AuCl3 (space group P21/c), at 4 GPa by rev-vdW-DF2 => atomic volume 21.7 Å³/atom [experiment: AuCl3 (P21/c) at ambient pressure: volume 26.81 Å³/atom (diffraction)]
CuHg2GaSe3S (space group P1) by DFT (PBEsol) => atomic volume 24.2 Å³/atom
Fe2CrCSn (space group P4/mmm), +1% biaxial strain in the (001) plane by MACE-MPA-0 (machine-learned potential) => atomic volume 12.1 Å³/atom
NdScSb (space group I4/mmm) by DFT (PBEsol) => atomic volume 26.7 Å³/atom
Pd4CuNiIn6 (space group I4/mmm) by r2SCAN meta-GGA => atomic volume 16.9 Å³/atom
Gd2Pd6In (space group P-3m1) by HSE06 hybrid DFT => atomic volume 19.1 Å³/atom
UPtGa5 (space group P4/mmm) by HSE06 hybrid DFT (remark: doubtful: the cells may be in different spin or electronic states, so their differences needn't come from the stated change) => atomic volume 18.5 Å³/atom
UCu2Si2 (space group I4/mmm) by HSE06 hybrid DFT => atomic volume 16.2 Å³/atom [experiment: volume 15.75 Å³/atom (diffraction)]
YZrSbO6 (space group P-31c) by HSE06 hybrid DFT => atomic volume 13.3 Å³/atom
MgCdCo2Ni2In2 (space group P-4m2), at 6 GPa by DFT (PBEsol) => atomic volume 13.7 Å³/atom
Ag3CuBr8 (space group R-3m) by MACE-MPA-0 (machine-learned potential) => atomic volume 26.3 Å³/atom
tetragonal tungsten bronze K2LaNb5O15 (space group P4/mbm), -3.6% biaxial strain in the (001) plane by CHGNet 0.3.0+D3(BJ) (machine-learned potential) => atomic volume 13.1 Å³/atom
Li2MgHgF6 (space group P4/mmm) by r2SCAN+D3(BJ) => atomic volume 15.3 Å³/atom
Sc3C2 (space group P-3m1) by r2SCAN+SOC => atomic volume 16.7 Å³/atom
Ti7Fe4Co2 (space group C2/m) by PET-OMat-S (machine-learned potential) => atomic volume 13.6 Å³/atom
ZrCo4Al5 (space group P4/mmm) by MACE-MPA-0 (machine-learned potential) => atomic volume 12.9 Å³/atom
GaAlBi2 (space group Pmm2), +3% biaxial strain in the (001) plane by BEEF-vdW => atomic volume 35.3 Å³/atom
NiCoSi4 (space group R-3m) by r2SCAN meta-GGA => atomic volume 12.6 Å³/atom
TiNiAl4 (space group P2/c) by MEAM (force field) (remark: doubtful: it relaxed to a cell whose proportions differ from the given one's by over 8%) => atomic volume 15.0 Å³/atom
La2Ni4Sb2CN (space group C2/m), +1.5% uniaxial strain along [010] by HSE06 hybrid DFT => atomic volume 16.5 Å³/atom
CdHg3S2Te2 (space group R3m), +1% uniaxial strain along [1-100] by MS-PBEl => atomic volume 31.0 Å³/atom
Ti3Nb2VGeSi2 (space group Amm2) by r2SCAN meta-GGA => atomic volume 15.7 Å³/atom
Bi2Se3O10 (space group C2/c) by r2SCAN meta-GGA => atomic volume 15.0 Å³/atom [experiment: volume 14.59 Å³/atom (173 K, diffraction)]
NiPtAl2 (space group P4/mmm) by HSE06 hybrid DFT => atomic volume 13.2 Å³/atom
Cu5Al2 (space group I4/mmm), at 2.5 GPa by LAK => atomic volume 12.5 Å³/atom
Pt5Ti2Al7 (space group Cmmm) by DFT (PBEsol) => atomic volume 14.6 Å³/atom
HfSn3S6Se2 (space group P3m1), -3% biaxial strain in the (10-10) plane by r2SCAN+D3(BJ) => atomic volume 22.5 Å³/atom
CoSnAl2 (space group Cmcm) by r2SCAN+rVV10 => atomic volume 15.8 Å³/atom
Pb2Zn3SeTe4 (space group Immm) by DFT (PBEsol) => atomic volume 26.1 Å³/atom
Mo4Co3Pt3 (space group P3m1) by r2SCAN meta-GGA => atomic volume 14.4 Å³/atom
AgSn2Sb (space group Imma) by DFT (PBEsol) => atomic volume 25.5 Å³/atom
TiNiGe (space group P-62m), -0.8% biaxial strain in the (10-10) plane by DFT (PBEsol) => atomic volume 13.4 Å³/atom